Bi2PdO4 (P4/ncc); r²SCANh; volume 15.8 Å³ per atom; vs experimental value: volume 15.68 Å³/atom (diffraction)
monoclinic W2Cs2O7 (P21/c); r²SCAN+U+rVV10; bulk modulus 58 GPa
Rh3SbTe2 (Cmcm), (131) surface; r²SCAN+rVV10; surface energy 0.87 J/m²
cubic Zr21Sc6C26 (Fm-3m); r2SCAN; shear modulus 150 GPa; Young's modulus 362 GPa